{"formula": "rutile TiO2", "sg": "P42/mnm", "xc": "GGA-PBEsol", "lattice constant a [angstrom]": 4.594, "lattice parameter c [angstrom]": 2.943, "ρ [g/cc]": 4.271, "average nearest-neighbor distance ⟨d_NN⟩ [angstrom]": 1.944, "separation of the closest pair of atoms [angstrom]": 1.944, "experiment": "a = 4.594, c = 2.959 Å (rutile), density = 4260 kg/m³, or 4.26 g/cm³ (rutile, 298 K)"}
{"formula": "WIr3O8", "sg": "Cmmm", "case": "P substituting for O (P_{O}) (site 1 of 3), sublattice concentration 1/16", "xc": "GGA-PBE", "lattice constant a [angstrom]": 6.674, "b-axis lattice constant [angstrom]": 6.553, "lattice parameter c [angstrom]": 6.391, "average bond length at the dopant site (3 nearest neighbors) [angstrom]": 2.124, "per-atom volume change ΔV/V_0 [%]": 4.029}